First-principles data

RhPt<sub>4</sub>SnP (P4/mmm) by PBEsol => volume 15 Å³ per atom
Ca<sub>11</sub>Si<sub>4</sub>O<sub>18</sub>S (I4/mmm) by r2SCAN => volume 14 Å³ per atom [lab value: Ca11Si4O18S (I-4m2): volume = 14.18 Å³/atom (diffraction)]
Ba<sub>2</sub>SrTeO<sub>6</sub> (R-3) by r²SCAN+rVV10 => volume 16 Å³ per atom
TiNbS6 (Pm) by rev-vdW-DF2 => volume 18 Å³ per atom
Ba<sub>3</sub>Pd<sub>2</sub>ZnP<sub>3</sub> (P-62m) by r2SCAN => volume 24 Å³ per atom
CdSnSiSe4 (I-4) by r²SCAN+rVV10 => volume 26 Å³ per atom
orthorhombic copper germanium selenide by r²SCAN+rVV10 => volume 21 Å³ per atom [lab value: Cu2GeSe3 (Cc): volume = 21.48 Å³/atom (293 K, diffraction)]
Li<sub>3</sub>PdSi (P6<sub>3</sub>/mmc) by r2SCAN => volume 15 Å³ per atom
YTh<sub>2</sub> (I4/mmm) by r2SCAN => volume 33 Å³ per atom
hafnium silicon telluride (P4/nmm) by rev-vdW-DF2 => volume 22 Å³ per atom [lab value: volume = 21.84 Å³/atom (diffraction)]
RbNaTiO<sub>3</sub> (C2/c) by r2SCAN => volume 15 Å³ per atom
zinc(II) bromide (P3<sub>1</sub>21) by r2SCAN => volume 31 Å³ per atom [lab value: ZnBr2 (I41/acd): volume = 29.42 Å³/atom (diffraction)]